According to GGA-PBEsol, ordered Mg0.25Cd0.75S in R3m, #160 (+2.4% [0001] uniaxial strain) (remark: doubtful: the differences between the cells may be largely numerical noise or rounding) has a hole mass (harmonic mean over directions) of 0.380 m_e.

According to SCAN, ordered W0.5Mo0.5O3 in P4/mmm, #123 has a calculated band gap of 0.18 eV.

At the GGA-PBE level, Ba3ZrTi2O9 in Cmmm, #65 (-0.8% [100] uniaxial strain) (remark: doubtful) shows a hole mass (harmonic mean over directions) of 1.247 m_e.

According to GGA-PBEsol, HfSi3O8 in C2/m (on the lattice of GeSi3O8) has a mean distance to the nearest neighbour of 1.763 Å and a mean distance from the Hf site to its 6 nearest neighbours of 1.978 Å.

According to rSCAN, W2MoN3 in P-6m2, #187 has a density of states within about 0.2 eV of the Fermi level of 0.539 states/eV per atom.

According to r²SCAN, ordered Sc0.625Al0.375N in R-3m, #166 (-1.5% [1-100] uniaxial strain) has a lattice constant a of 3.048 Å, a lattice constant c of 60.09 Å, a density of 4.265 g/cm³, a mean distance to the nearest neighbour of 2.123 Å, a shortest distance from Sc to its first shell of neighbours of 2.198 Å and a longest distance from Sc to its first shell of neighbours of 2.219 Å.

At the PET-MAD-S 1.6 (machine-learned potential) level, SnWO5 in Pmn21, #31 shows a volume of 14.0 Å³/atom.

At the GGA-PBEsol level, LaVO3 in Pnma, #62 (FM ordering) shows a calculated band gap of 0.00 eV. Experimentally, LaVO3 (Pnma) has a band gap of 1.1 eV (optical spectroscopy).

At the LDA level, AgBiF4 in R-3m (remark: doubtful) shows a hole mass (harmonic mean over directions) of 3.098 m_e.

According to BLYP, Ti2PtNiSi2 in Pmn21, #31 (-0.75% equibiaxial strain in (010)) has a density of states within about 0.4 eV of the Fermi level of 0.546 states/eV per atom, an energy relative to the unstrained cell of 1.533 meV/atom and a mean in-plane stress, positive in tension of -2.217 GPa.

According to GGA-PBEsol, FeSn2 in Fmmm, #69 (-2% [001] uniaxial strain) has a density of states within about 0.4 eV of the Fermi level of 0.559 states/eV per atom, a largest spin moment on one atom of 1.607 μB, an energy relative to the unstrained cell of 4.602 meV/atom and a uniaxial stress, positive in tension of -4.048 GPa. In experiments on unstrained FeSn2 (C16 (CuAl2 type), I4/mcm), the ordered moment is 1.64 μB (for Fe, 5 K).

According to r²SCAN, CdS in P3m1 (+3% biaxial strain in the (0001) plane) has a mean electron effective mass of 0.15 m_e. In experiments on unstrained CdS (P63mc), the electron mass is 0.2 m_e (at Γ).

At the GGA-PBE level, ordered Ta0.5Nb0.5N in C2/m, #12 (+3% equibiaxial strain in (001)) shows a volume of 11.2 Å³/atom.

At the LDA level, ordered Sn0.25Si0.75 in P-4m2, #115 (+1.5% equibiaxial strain in (001)) shows an energy relative to the unstrained cell of 4.061 meV/atom and a mean in-plane stress, positive in tension of 1.923 GPa.

According to GGA-PBE, ZnGePSb in Pmm2, #25 has a density of 4.857 g/cm³, a mean distance to the nearest neighbour of 2.467 Å, a lattice constant a of 4.046 Å, a lattice constant b of 4.134 Å, a lattice constant c of 5.944 Å and a mean distance from the Ge site to its 4 nearest neighbours of 2.550 Å.

At the PET-OMat-S (machine-learned potential) level, Al6N5P in Cm shows a volume of 12.0 Å³/atom.